DFT results

monoclinic GeSi2 [Cm], +1% [010] uniaxial strain
functional: GGA-PBEsol
maximum distance from Ge to its first-shell neighbors: 2.427 Å
mean strain normal to the load axis: -0.213 %

trigonal C3Ge3Pb2 [P3m1]
functional: PET-OMat-S (machine-learned potential)
lowest ω_opt(Γ) (< 0 if imaginary): 31.39 cm^-1

TiSnO4 [Pnc2]
functional: rSCAN
remark: doubtful
m_e*: 1.50 m₀

LiAg2Sb [Fm-3m]
functional: PBE+D3(BJ)
calculated E_gap: 0.00 eV

rhombohedral Al2LaLuO6 [R32]
functional: GGA-PBE
E_form: -3.26 eV/atom

trigonal BeCdHgTe3 [P3m1], +1.5% [1-100] uniaxial strain
functional: MACE-MPA-0 (machine-learned potential)
volume per atom: 32.2 Å³ per atom

trigonal Cd3Mg3SSe5 [P3m1]
functional: LAK
calculated E_gap: 1.92 eV

rutile germanium(IV) oxide [P4_2/mnm], under 6 GPa
functional: GGA-PBEsol
ε_s: 13.1
experimental value: GeO2 (P42/mnm) at ambient pressure: static permittivity = 14.5 (single crystal, in the basal plane, infrared reflectance)

trigonal bismuth sesquioxide [P-3m1]
functional: GGA-PBEsol
calculated E_gap: 1.04 eV
experimental value: Bi2O3 (phase not stated): band gap = 2.8 eV (n-type)

hexagonal MoS4Ta [P-6m2], biaxially strained by -1% in the (0001) plane
functional: PBE+D3(BJ)
lowest ω_opt(Γ) (< 0 if imaginary): 28.17 cm^-1

orthorhombic Ge6PbSi [Amm2], +1.6% axial strain along [010] at fixed cross-section
functional: GFN1-xTB (tight binding)
remark: doubtful: the k-mesh, or the interpolation on it, may be too coarse
density of states within about 0.2 eV of the Fermi energy: 0.061 states/eV per atom

orthorhombic Si4TaTi [Amm2]
functional: GGA-PBE
volumetric mass density: 6.431 g cm⁻³
average nearest-neighbor distance: 2.520 Å
lattice parameter a: 3.591 Å
b lattice parameter: 3.558 Å
unit cell dimension c: 13.79 Å
average Ta-site bond length (10 nearest neighbors): 2.722 Å

orthorhombic IrNi3Si8 [Cmmm]
functional: GGA-PBE
density of states within about 0.4 eV of the Fermi energy: 0.260 states/eV per atom

tetragonal BaMn2P2 [I4/mmm]
functional: GGA-PBEsol
remark: not the ground state
density of states within about 0.2 eV of the Fermi energy: 0.909 states/eV per atom
maximum local spin moment: 2.365 Bohr magnetons
experimental value: ordered moment = 4.2 μB (for Mn, give or take 0.1, at a low temperature)

K2NiF6 [Fm-3m]
functional: LDA+U
calculated E_gap: 2.11 eV

HfSi3O8 [C2]
functional: PBE+rVV10L+U
calculated minimum direct energy gap: 5.032 eV

rhombohedral ordered In0.75Ga0.25As0.5Sb0.5 [R3m], +0.5% [11-20] uniaxial strain
functional: vdW-DF-cx
remark: doubtful: so small a gap may close between the k-points
calculated E_gap: 0.02 eV

orthorhombic zinc silicon nitride [Pna2_1]
functional: GGA-PBEsol
volume per atom: 10.4 Å³ per atom

hexagonal molybdenum monocarbide [P6_3/mmc]
functional: LDA
remark: doubtful
mean Fermi velocity ⟨v_F⟩: 3.686 10⁵ m/s

monoclinic tetratantalum hafnium pentacarbide [C2/m]
functional: PET-OMAD-S (machine-learned potential)
E_form: -0.78 eV/atom

cubic ordered Y2Mg0.5Zn0.5Se4 [F-43m], under 0.5 GPa
functional: GGA-PBE
volume per atom: 27.7 Å³ per atom

NaTl-type InLi
functional: GGA-PBE
lowest ω_opt(Γ) (< 0 if imaginary): 124.5 cm^-1

ZrMoN2 [R-3m]
functional: MACE-MPA-0 (machine-learned potential)
polycrystalline shear modulus in the Voigt-Reuss-Hill approximation: 69.45 GPa
E_Hill: 188.9 GPa
elastic stiffness c11: 322.6 GPa
elastic stiffness c12: 179.4 GPa
elastic stiffness c13: 188.0 GPa
elastic stiffness c33: 272.6 GPa

tetragonal La2O6RuTi [P4/mmm]
functional: GGA-PBEsol
volume per atom: 12.0 Å³ per atom

rhombohedral Co3PtSi4 [R3]
functional: LDA (VWN)
density of states within about 0.2 eV of the Fermi energy: 0.437 states/eV per atom

Co3PdCu2 [P3m1]
functional: r²SCAN
calculated E_gap: 0.00 eV

Sn2GeSiO8 [P3m1]
functional: MACE-MPA-0 (machine-learned potential)
remark: without LO-TO splitting
highest optical phonon frequency at Γ: 1046 cm^-1

tetragonal lanthanum disulphide [P4/nmm]
functional: LDA+U
calculated E_gap: 0.00 eV

La3Pt2 [R-3]
functional: GGA-PBEsol
E_form: -0.90 eV/atom

orthorhombic FeMn2Ni9 [Cmmm], under biaxial strain of +2% in the (001) plane, other dimensions fixed
functional: GGA-PBEsol
average nearest-neighbor distance: 2.493 Å
smallest first-neighbour distance of nickel: 2.486 Å
maximum distance from Ni to its first-shell neighbors: 2.549 Å

moganite (silicon(IV) oxide), +2% [001] uniaxial strain
functional: HSE06@PBE
calculated E_gap: 7.70 eV
experimental value: unstrained SiO2 (phase not stated): band gap = 9.0 eV (indirect)

orthorhombic Co4Mn3Ni [Amm2]
functional: rSCAN
calculated E_gap: 0.00 eV